Computed values

| crystal | space group | case | functional | remark | result | experiment |
|---|---|---|---|---|---|---|
| PbHfO3 | P21/m | (010) surface, 6.9 Å film | LAK | - | calculated lowest direct band-gap energy E_dir 3.561 eV | bulk PbHfO3 (perovskite, Pbam): band gap = 3.4 eV (optical measurement) |
| Rb2MgClBr3 (100) | Immm | film 10.0 angstroms in thickness | HSE06 | - | calculated lowest direct band-gap energy E_dir 5.028 eV | - |
| RbNaSe | P4/nmm | - | HSEsol | - | calculated lowest direct band-gap energy E_dir 2.826 eV; hole eff. mass (directional harmonic avg.) 1.176 mₑ | - |
| barium titanium oxide (001) | C2/m | film 12.1 angstroms in thickness | HISS | - | calculated lowest direct band-gap energy E_dir 5.921 eV | bulk BaTiO3 (P4mm): smallest direct gap = 3.05 eV (298 K, optical absorption) |
| CdInSbS (11-20) | R3m | film 6.6 angstroms in thickness | r²SCAN | - | calculated lowest direct band-gap energy E_dir 1.479 eV | - |
| CsK2CdF5 | Immm | (010) surface, 9.6 Å film | HSE06 | - | calculated lowest direct band-gap energy E_dir 5.179 eV | - |
| BiGaSe3 (010) | P2_1/m | film 15.6 angstroms in thickness | HSE06 | doubtful: the cells may differ in a second way, such as a distortion that only some of them made, so their differences needn't come from the stated change | calculated lowest direct band-gap energy E_dir 1.589 eV | - |
| Ba3Sn2 | P4_32_12 | - | PBEsol | - | calculated lowest direct band-gap energy E_dir 0.588 eV | - |